DFT (r2SCAN) predicts that SnSi₅ (P3m1, no. 156) (remark: without LO-TO splitting) has a top zone-centre optical mode of 493 cm-1.

DFT (PBEsol) gives TaIrGe (P6̄2m, no. 189) a lowest Γ-point phonon frequency excluding acoustic modes (imaginary reported as negative) of 43.11 cm-1.

HSE06+D3(BJ) gives V3S2 (I4/mmm) an electronic DOS in a window of about ±0.2 eV centered on the Fermi energy of 0.367 states/eV per atom.

SevenNet-l3i5 (machine-learned potential) gives MnFeInGa (Pmmm, no. 47) (-3% biaxial strain in the (010) plane, other dimensions held) (remark: doubtful: it relaxed to a cell whose proportions differ from the given one's by over 8%) a lowest Γ-point phonon frequency excluding acoustic modes (imaginary reported as negative) of 100.5 cm-1.

DFT (PBEsol) predicts that SrCd₂Ag₃ (P6/mmm, no. 191) has a formation enthalpy of -0.22 eV per atom.

DFT (r2SCAN) gives B2 NiMn (Pm3̄m, no. 221) (+4.5% uniaxial strain along [111]) a lowest Γ-point phonon frequency excluding acoustic modes (imaginary reported as negative) of 220.5 cm-1.

DFT (r2SCAN) gives MgZnSe₂ (Pmc2₁, no. 26) an average volume per atom of 24.5 Å^3/atom.

hybrid DFT (HSE06) gives V₂BC (Amm2, no. 38) a B_0 of 336 GPa.

DFT-LDA predicts that Zr₂HfIn₃ (P4/mmm, no. 123) has an electronic DOS in a window of about ±0.2 eV centered on the Fermi energy of 0.627 states/eV per atom.

rVV10 predicts that HfW2S6 (P-31m) (remark: without LO-TO splitting) has a top zone-centre optical mode of 355 cm-1.

optPBE-vdW predicts that Pt₃Si₂ (R3̄m, no. 166) (on the lattice of Co3Si2) has an electronic DOS in a window of about ±0.2 eV centered on the Fermi energy of 0.374 states/eV per atom.

PET-OMat-S (machine-learned potential) gives Li₂Ca₂AsP (P4̄m2, no. 115) a formation enthalpy of -0.97 eV per atom.

PBEsol+D3(BJ) gives Ba₄H₄IBr₃ (I4mm, no. 107) a calculated E_g (direct) of 3.374 eV.

DD-r2SCANH predicts that CaMg₃O₄ (Cmmm, no. 65) has a calculated band-gap energy of 7.39 eV.

HLE17 gives Au₂SnSb₂ (R3̄m, no. 166) a calculated band-gap energy of 0.00 eV.

DFT (r2SCAN) predicts that Ni₆TaSb (Cmmm, no. 65) has a formation enthalpy of -0.18 eV per atom.

PET-MAD-S 1.6 (machine-learned potential) predicts that IrPdCuGa (F4̄3m, no. 216) (+2% biaxial strain in the (001) plane, other dimensions held) has a strain energy per atom of 13.70 meV/atom and a mean in-plane stress σ_∥ (positive = tensile) of 7.814 GPa.

HSE12s gives AuPt₃ (Pmmm, no. 47) a calculated band-gap energy of 0.00 eV.

r2SCAN+D4 gives CaBiS₂Cl (C2/m, no. 12) a mean electronic dielectric constant ε_∞ of 5.314 and a static refractive index n(0) averaged over directions of 2.305.

hybrid DFT (HSE06) gives sodium hexachloroplumbate (P3̄m1, no. 164) a formation enthalpy of -1.18 eV per atom.

DFT (PBEsol) gives zirconium monosulfide (P4/nmm, no. 129) (+1% biaxial strain in the (001) plane) an average volume per atom of 17.5 Å^3/atom. In experiments on unstrained ZrS (P4/nmm), the volume is 19.88 Å³/atom (diffraction).

hybrid DFT (HSE06) predicts that KSnH (Ama2) (-3% biaxial strain in the (001) plane) (remark: doubtful: the cells may differ in a second way, such as a distortion that only some of them made, so their differences needn't come from the stated change) has a calculated E_g (direct) of 1.399 eV, a strain energy per atom of 4.229 meV/atom and a mean in-plane stress σ_∥ (positive = tensile) of -0.789 GPa.

DFT (PBEsol) gives W₂RuAl (Cmmm, no. 65) a lowest Γ-point phonon frequency excluding acoustic modes (imaginary reported as negative) of 45.87 cm-1.

DFT (r2SCAN) gives V₂In (I4/mmm, no. 139) a phonon-induced electrical resistivity parallel to the basal plane at room temperature of 11.75 μΩ·cm, a phonon-limited resistivity along the c axis at room temperature of 77.55 μΩ·cm, an electron-phonon coupling parameter of 0.270 and a conduction-electron mean free path at room temperature of 7.525 nm.